Measurements on Na3PS4 (P-421c) find a volume of 21.44 Å³/atom (300 K, diffraction). With PET-OMat-S+D3(BJ) (machine-learned potential), we obtain for Na3PS4 (I-43m) a volume of 20.1 Å³ per atom. With PBE, we obtain for a (100) thin film of W₃Ge₂Si₄ (~12 Å thick ({112} of the parent tetragonal lattice)) a work function of 4.53 eV. With rev-vdW-DF2, we obtain for a (100) thin film of MoTiSi₂ (thickness t ≈ 8 Å (ordered-cell indices), Zr substitution at the outermost Ti sites) a calculated band gap of 0.00 eV. Calculations on Mg2Ag4SiGeTe8 (C2) with r²SCAN+D3(BJ) (remark: doubtful: it includes the strain energy of another functional's geometry) yield an energy of mixing from MgAg2GeTe4 and MgAg2SiTe4 in the I-4 structure of 0.422 meV/atom. With PET-OMAD-S (machine-learned potential), we obtain for monoclinic Al₆NbTi (C2/m, no. 12) a bulk modulus of 107 GPa. With PBEsol, we obtain for a P-on-C substitution in trigonal MoNbCN (P3m1, no. 156) (1-in-9 replacement) a density of states within about 0.4 eV of the Fermi level of 0.315 states/eV per atom. With PBEsol, we obtain for L11 CuPt a mean Fermi velocity of 7.187 10⁵ m/s. As measured, MoS2 (2H monolayer, P63/mmc) has an ionisation energy of 6.02 eV (monolayer, UPS). Calculations on a sheet of 3R-MoS2 (R3m) (4 layers) with PBE+D3(BJ) (remark: doubtful) yield an ionization potential of 5.08 eV. Experimentally, Fe0.5Ni0.5 (alloy, Fm-3m) has a saturation moment per atom of 1.69 μB (experimental value quoted from Swartzendruber et al.). Calculations on L10 NiFe (P4/mmm, no. 123) with AM05 yield a net magnetic moment of 1.58 μB per atom. Calculations on a neutral Cd interstitial in ScCd3 (P63/mmc) (24-atom cell) with r²SCAN+rVV10 yield a density of states within about 0.4 eV of the Fermi level of 0.481 states/eV per atom. Calculations on trigonal Al₄GaInP₆ (P3m1, no. 156) with PBEsol yield a volume of 21.2 Å³ per atom. Calculations on W substituting for Nb in HfNbCN (P3m1) (25% W) with r2SCAN yield a lattice constant a of 3.089 Å, a lattice constant c of 5.459 Å, a mean distance from the doped site to its 6 nearest neighbours of 2.200 Å and a change in volume per atom of -1.171 %. When CdS (P63mc) is measured, the electron affinity is 4.5 eV (n-type). Calculations on a cubic cadmium sulphide(110) slab (F4̄3m, no. 216) (t_film = 4.2 Å) with HSE06@PBE yield an electron affinity of 3.66 eV. Calculations on an orthorhombic ordered In₀.₈Ga₀.₂P(100) slab (Imm2, no. 44) (t_film = 6.1 Å) with PBE yield an electron affinity of 4.50 eV. Calculations on In substituting for Si (6-fold site) in GeSi2N4 (R3m) (1 in 8) with LDA (remark: doubtful) yield a net spin moment of the cell of 0.126 μB and a largest spin moment on one atom of 0.014 μB. With PBEsol, we obtain for a neutral missing B atom in wurtzite boron nitride (36 atoms/cell) (remark: doubtful: the moment doesn't fit the electron count, so bands are partly filled on this k-mesh) a net spin moment of the cell of 1.312 μB and a largest spin moment on one atom of 0.206 μB. Calculations on α-sodium aluminate with PBEsol yield a calculated band gap of 4.92 eV. With PBEsol, we obtain for rhombohedral Tl₃AsS₃ (R3m, no. 160) a formation energy of -0.29 eV per atom. With PBE+D3(BJ), we obtain for trigonal WSeTe (P3̄m1, no. 164) a volume of 22.0 Å³ per atom. Calculations on Ga substituting for Ge in Ge3N4 (I-43d) (1 in 12) with SevenNet-0 (machine-learned potential) yield a substitution energy of 0.37 eV. With PBEsol, we obtain for Cd12Se9TeS2 (Cm) a volume of 28.5 Å³ per atom. Calculations on the (11-20) surface of RhF3 (R-3c) (12.2 Å film) with PBEsol yield an electron affinity of 6.86 eV. Calculations on tetragonal Cr₂TiHf₅N₈ (I4/mmm, no. 139) with vdW-DF2 (remark: doubtful: it includes the strain energy of another functional's geometry) yield an energy of mixing from Ti3CrN4 and Hf3CrN4 in the P4/mmm structure of -0.589 meV/atom. Calculations on a hexagonal HgK₂As(101̄0) slab (P6₃/mmc, no. 194) (t_film = 13.5 Å) with PBEsol yield a calculated band gap of 0.00 eV.